Simulation summary

1. MnP-type NiSi(001) surface, 13.8 Å film: HSEsol computed E_gap 0.0 eV [measured: bulk NiSi (Pnma): band gap 0 eV (a metal, no gap)]
2. Ca2Pd6Sb3(10-10) surface [P-62m], 6.6 Å film: HSE computed E_gap 0.0 eV
3. Mo2SSeTe2 [C2/m]: GW (G₀W₀@r²SCAN) computed E_gap 0.8 eV
4. Sc3ZnAl2 [P4/mmm]: HISS computed E_gap 0.0 eV
5. GaAlN2 [Pna21]: HSE computed E_gap 4.4 eV
6. TiTa6Nb2(11-20) surface [P-3m1], 9.2 Å film: HSEsol computed E_gap 0.0 eV
7. Ti3MoN4 [C2/m]: LDA computed E_gap 0.0 eV
8. YScCSe [R3m], (11-20) surface, 3.6 Å film: GW (G₀W₀@r²SCAN) computed E_gap 2.5 eV
9. LaAgInGa(110) surface [F-43m], 10.0 Å film: HSE computed E_gap 0.0 eV
10. WNi4 [I4/m]: HISS computed E_gap 0.0 eV
11. MgPb2Sn2Se5(100) surface [Imm2], 8.3 Å film: HSEsol computed E_gap 1.5 eV
12. Ca4PtAu, slab model of the (001) surface, about 11 Å thick (on the ordered crystal's own axes): GGA-PBEsol computed E_gap 0.0 eV